Calculated properties

compound; symmetry; system; method; calculated band gap [eV]; experiment
NiFe; P4/nmm, tetragonal; ε_biax = +2% in the (110) plane; PBEsol; 0.00; -
α′-Ag3In; Pm-3m; at 20 GPa; SCAN; 0.00; -
GeS; -; 2D sheet, ε_yy = +1.6%, other strain components zero, y in-plane and ⊥ shortest lattice vector; PBEsol; 1.31; -
Fe₇Co₆Ni; P2/m, monoclinic; ε_biax = -0.5% in the (001) plane; revPBE; 0.00; -
HfGeO₄; Cmmm, orthorhombic; -; GW (G₀W₀@PBE); 3.37; -
cubic perovskite PbSnO₃; -; -; GW (G₀W₀@PBE); 2.14; PbSnO3 (Fd-3m): band gap = 2.8 eV (powder, UV-vis diffuse reflectance)
ordered Ge₁.₅Si₁.₅N₄; P6̄, hexagonal; ε_biax = +0.75% in the (0001) plane; HSE06@PBE; 4.33; -
SnSiO4; Pnc2; -; AM05; 2.45; -
EuFe2PAs; I4mm; -0.8% uniaxial strain along [100]; PBE; 0.00; -
Ca₂SnZrO₆; Fm3̄m, cubic; -; HSE06; 5.42; -
Cu3Au-type PdCu₃; -; ε_biax = -1% in the (001) plane; LDA; 0.00; unstrained PdCu3 (Fm-3m): band gap = 0 eV (a metal, no gap)
wurtzite MgTe; -; ε_biax = -1% in the (0001) plane; revPBE; 2.55; unstrained MgTe (β, wurtzite, P63mc): band gap = 3.49 eV (direct)
Rb₄CrPtF₁₂; R3̄m, rhombohedral; -; PBEsol; 0.00; -
Co₂AgPd; P2/m, monoclinic; +1% uniaxial strain parallel to [001]; WC; 0.00; -
zinc-blende ZnS; -; -; GW (G₀W₀@PBE); 3.34; band gap = 3.6 eV (β, 0 K)
BN; P6₃/mmc, hexagonal; ε_biax = -0.5% in the (0001) plane; HSE06@PBE; 4.93; unstrained BN (hexagonal, P63/mmc): band gap = 6.4 eV (approximate)
ordered Hf₀.₅Zr₀.₅Cl₄; P2, monoclinic; -; HSE06@PBE; 5.24; -
In2GaAlS6; P-6m2; at 2 GPa; HSE06@PBE; 1.42; -
YNbC2; R-3m; -; PBEsol; 0.00; -
CdMgZn₂Se₄; P4̄2m, tetragonal; ε_biax = +0.8% in the (110) plane; SCAN; 1.61; -
Cu3Au-type AuAg₃; -; -; PBEsol; 0.00; -
ordered SnS₀.₅Se₁.₅; P3m1, trigonal; -; HSE06@PBE; 1.14; -
Mn2CoNiP2; P21/m; +4.5% shear strain between [001] and [010]; vdW-DF-cx; 0.00; -
PbSnSSe; Pm, monoclinic; ε_biax = -3% in the (001) plane; B3PW91; 1.09; -